First-principles data

formula  symmetry  method  result  experiment
Cu2CoBr4  I-42m, No. 121  r2SCAN+U+rVV10  band gap pressure coefficient -19.6 meV/GPa; calculated band gap volume deformation potential 0.58 eV; calculated rate of change of the minimum vertical gap with the natural logarithm of volume 0.35 eV; d ln μ/d ln V of the magnetic moment μ 0.03; bulk modulus 29.4 GPa  -
scheelite-type BaMoO4  I41/a  r2SCAN  band gap pressure coefficient 1.2 meV/GPa; calculated band gap volume deformation potential -0.08 eV; calculated rate of change of the minimum vertical gap with the natural logarithm of volume -0.08 eV; bulk modulus 63.2 GPa  bulk modulus 56 GPa (scheelite, high-pressure synchrotron powder X-ray diffraction)
SbBO4  I41/amd, No. 141  r2SCAN  band gap pressure coefficient 61.6 meV/GPa; calculated band gap volume deformation potential -14.3 eV; calculated rate of change of the minimum vertical gap with the natural logarithm of volume -13.9 eV; bulk modulus 233 GPa  -
BaMgSbH  P3m1, No. 156  r2SCAN+rVV10  band gap pressure coefficient -1.5 meV/GPa; calculated band gap volume deformation potential 0.05 eV; bulk modulus 34.2 GPa  -
SrSnSe2  P4/mmm, No. 123  r2SCAN+rVV10  band gap pressure coefficient -70.1 meV/GPa; calculated band gap volume deformation potential 3.57 eV; calculated rate of change of the minimum vertical gap with the natural logarithm of volume 3.57 eV; bulk modulus 50.9 GPa  -
CoPdP2O7  C2, No. 5  r2SCAN+U  band gap pressure coefficient -48.9 meV/GPa; calculated band gap volume deformation potential 3.45 eV; calculated rate of change of the minimum vertical gap with the natural logarithm of volume 3.45 eV; d ln μ/d ln V of the magnetic moment μ -0.06; bulk modulus 70.6 GPa  -
Ba5(BO3)3F  Pnma, No. 62  r2SCAN  band gap pressure coefficient 103 meV/GPa; calculated band gap volume deformation potential -5.71 eV; calculated rate of change of the minimum vertical gap with the natural logarithm of volume -5.71 eV; bulk modulus 55.3 GPa  -
BaYF5  P4/mmm, No. 123  r2SCAN  band gap pressure coefficient 48.0 meV/GPa; calculated band gap volume deformation potential -4.50 eV; calculated rate of change of the minimum vertical gap with the natural logarithm of volume -4.50 eV; bulk modulus 93.6 GPa  -
Mg4TeSe3  R3m, No. 160  r2SCAN+rVV10  band gap pressure coefficient 54.4 meV/GPa; calculated band gap volume deformation potential -2.55 eV; calculated rate of change of the minimum vertical gap with the natural logarithm of volume -2.55 eV; bulk modulus 46.9 GPa  -
FeVO4  Cmcm  r2SCAN+U  band gap pressure coefficient -2.8 meV/GPa; calculated band gap volume deformation potential 0.27 eV; calculated rate of change of the minimum vertical gap with the natural logarithm of volume 0.27 eV; d ln μ/d ln V of the magnetic moment μ 0.07; bulk modulus 94.8 GPa  FeVO4 (P2/c): bulk modulus 174 GPa (high-pressure powder XRD)
Fe(SeO3)F  P21/c  r2SCAN+U  band gap pressure coefficient 7.7 meV/GPa; calculated band gap volume deformation potential -0.50 eV; d ln μ/d ln V of the magnetic moment μ 0.02; bulk modulus 64.0 GPa  -
Ag2ScAlTe4  I-4  r2SCAN+rVV10  band gap pressure coefficient -1.2 meV/GPa; calculated band gap volume deformation potential 0.06 eV; calculated rate of change of the minimum vertical gap with the natural logarithm of volume -0.67 eV; bulk modulus 46.9 GPa  -